compound  symmetry  system  theory  result  lab value
corundum-type Ti2O3  R-3c  (0001) surface, 9.3 Å film  DFT (PBEsol)  electron work function 3.2 eV  Ti2O3 (R-3c): work function = 3.9 eV (single crystal, (10-12) face, UHV cleaved)
Hg₃Cd₃Se₂Te₄  P1  point defect Ag_Hg (site 1 of 3), 1 out of 6  WC  calculated HOMO-LUMO energy gap ΔEHL 0.000 eV  -
NbTaC₂  P4/mmm  (110) facet, t_film = 8.9 Å  DFT (PBEsol)  specific surface energy 1.8 J/m2  -
In3AlN4  Pm  Zn substituting for Al, 1 in 4  PET-OMAD-S (machine-learned potential)  energy of substitution 3.4 eV  -
NaNbO3  R3c  -  DFT (PBE)  calculated largest spacing between adjacent energy levels near the Fermi level 2.841 eV; calculated HOMO-LUMO energy gap ΔEHL 2.841 eV  NaNbO3 (Pbcm): band gap = 3.78 eV (295 K, spectroscopic ellipsometry)
wurtzite boron phosphide  -  -  DFT (PBE)  atomic volume 12 Å³ per atom  BP (F-43m): volume = 11.68 Å³/atom (diffraction)
TiVO4  I-4m2  -  DFT (PBE)  total magnetic moment per atom 0.2 μ_B/atom  -
barium selenite  P2₁/m  -  DFT (PBEsol)  formation energy -1.9 eV/atom  formation enthalpy = -2.157 eV per atom